Computed values

According to r2SCAN, ReCrV2(110) (space group Fm-3m) has an electron work function of 4.7 eV.
According to r2SCAN, BiPd3(221) (space group Pmma) has an electron work function of 4.5 eV.
At the r2SCAN level, PtCs(11-20) (space group P63/mmc) shows an electron work function of 2.2 eV.
Experiment gives Ti (P63/mmc) a work function of 4.33 eV. At the r2SCAN level, hexagonal close-packed Ti(10-11) shows an electron work function of 4.0 eV.
According to r2SCAN, the (010) surface of YMg2Pt (space group Cmcm) has an electron work function of 2.9 eV.
According to r²SCAN+rVV10, the (100) surface of CsK4Bi4 (space group C2/m) has an electron work function of 2.1 eV.
According to r2SCAN, CuCoSb2(01-11) (space group P-3m1) has an electron work function of 4.5 eV.
At the r2SCAN level, the (100) surface of PdAsSe (space group P213) shows an electron work function of 5.0 eV.
At the r2SCAN level, the (11-21) surface of W5N6 (space group P63/mcm) shows an electron work function of 4.7 eV.
According to r2SCAN, cubic WNaO3(310) has an electron work function of 3.9 eV.
According to r2SCAN, VHfGe(112) (space group I4/mmm) has an electron work function of 4.3 eV.
According to r²SCAN+rVV10, TaZrSe4(001) (space group P2/m) has an electron work function of 5.0 eV.
According to r2SCAN, the (11-23) surface of Ti9O2N4 (space group P-3c1) has an electron work function of 4.0 eV.
At the r2SCAN level, Nb7Ti(100) (space group I4/mmm) shows an electron work function of 4.6 eV.
At the r2SCAN level, the (10-1) surface of LiSr3Pd (space group P-1) shows an electron work function of 2.6 eV.
At the r²SCAN+rVV10 level, the (0001) surface of Zr2CSe MAX phase (space group P63/mmc) shows an electron work function of 5.1 eV.
According to r²SCAN+rVV10, the (11-22) surface of Zr5CuPb3 (space group P63/mcm) has an electron work function of 3.9 eV.
At the r2SCAN level, the (211) surface of Cr3Ir (space group Pm-3n) shows an electron work function of 4.3 eV.
According to r2SCAN, TaAs(110) (space group I41md) has an electron work function of 4.1 eV.
At the r2SCAN level, Mo3Cu2Se4(1-10) (space group P-1) shows an electron work function of 5.1 eV.
At the r²SCAN+rVV10 level, Y6GeS4(130) (space group Cmcm) shows an electron work function of 2.9 eV.
According to r2SCAN, the (510) surface of Fe7Al3 (space group C2/m) has an electron work function of 4.7 eV.
According to r²SCAN+D4, the (20-1) surface of ZrTa2Se6 (space group C2/m) has an electron work function of 5.0 eV.
According to r2SCAN, SnAl2Ti5(114) (space group I4/mmm) has an electron work function of 4.2 eV.
At the r2SCAN level, Ga2TlHo6(110) (space group Immm) shows an electron work function of 3.6 eV.
According to r2SCAN, the (115) surface of MnFe4 (space group Fmmm) has an electron work function of 4.7 eV.
At the r2SCAN level, Al4FePu(102) (space group Pmma) shows an electron work function of 3.8 eV.
According to r2SCAN, Cu2Ni(0001) (space group P-3m1) has an electron work function of 4.9 eV.
According to r2SCAN, Zn2ZrGe2(151) (space group Cmcm) has an electron work function of 4.5 eV.
At the r2SCAN level, beta-Mn-type Al2Mo3C(210) shows an electron work function of 4.3 eV.
At the r²SCAN+rVV10 level, the (210) surface of Ta8Zn (space group I4/mmm) shows an electron work function of 4.1 eV.
At the r2SCAN level, the (112) surface of Mn3Si4 (space group I4/mmm) shows an electron work function of 4.9 eV.